Simulation summary

- trigonal Al$_2$GaN$_3$(10$\bar{1}$0) (No. 157), 9.4 Å slab: HSE06 computed E$_{gap}$ 3.9 eV [measured: Al2GaN3 (alloy, P63mc): band gap 4.87 eV (film, optical transmittance and reflectance)]
- CdSeO4 (Pmn21), (100) surface, 9.9 Å film: HSE06@PBE electron affinity (EA) 5.2 eV